Within r²SCAN0, AlSiO3 (P-31m) (+0.5% biaxial strain in the (0001) plane) is found to have a theoretical bandgap of 7.92 eV.
orthorhombic MnCoSi (Pnma) (+2% biaxial strain in the (001) plane) was studied in DFT (r2SCAN), where its theoretical bandgap equals 0.00 eV.
Within hybrid DFT (HSE06), BaLi4As2 (R-3m) (on the lattice of BaLi4Sb2) is found to have a theoretical bandgap of 1.41 eV.
orthorhombic MgSiN2 (Pna21) (+1.6% uniaxial strain along [001]) was studied in hybrid DFT (HSE06), where its effective mass of electrons equals 0.36 mₑ.
Within DFT (LDA), BaTl2MoWO8 (R3m) is found to have a theoretical bandgap of 3.85 eV.
C5H5FBrN (P2_1/m) (at p = 1.5 GPa) was studied in r²SCAN+D3(BJ), where its theoretical E_g^dir equals 2.701 eV.
InGaO3 (Cmc2_1) ((010) in-plane biaxial strain of +2%) was studied in rev-vdW-DF2, where its mean atomic volume equals 12.9 Å³ per atom. In experiments on unstrained InGaO3 (P63/mmc), the volume is 11.42 Å³/atom (diffraction).
MgSn3N4 (Pm-3m) was studied in PET-OMat-S (machine-learned potential), where its G_VRH equals 82.21 GPa, its VRH Young's modulus equals 204.6 GPa, its stiffness matrix element C11 equals 218.8 GPa, its stiffness matrix element C12 equals 90.48 GPa, its stiffness matrix element C44 equals 97.04 GPa and its ν_H equals 0.244.
Within DFT (PBEsol), Mo4MnGaSe8 (F-43m) (-3% biaxial strain parallel to (111), zero out-of-plane strain) is found to have an average nearest-neighbor distance ⟨d_NN⟩ of 2.322 Å, a minimum distance from Mo to its nearest neighbors of 2.395 Å and a distance from Mo to its farthest first-shell neighbor of 2.404 Å.
Nb4W3Mo2 (P-3m1) was studied in MACE-MPA-0 (machine-learned potential), where its bulk modulus B equals 276 GPa.
Within PET-OMat-S (machine-learned potential), Lu3InC (Pm-3m) ((110) in-plane biaxial strain of -0.8%) is found to have a mean atomic volume of 21.6 Å³ per atom.
Cu2MnGeSe4 (Pmn2_1) was studied in hybrid DFT (HSE06), where its maximum spin magnetic moment on a single atom equals 4.468 μ_B.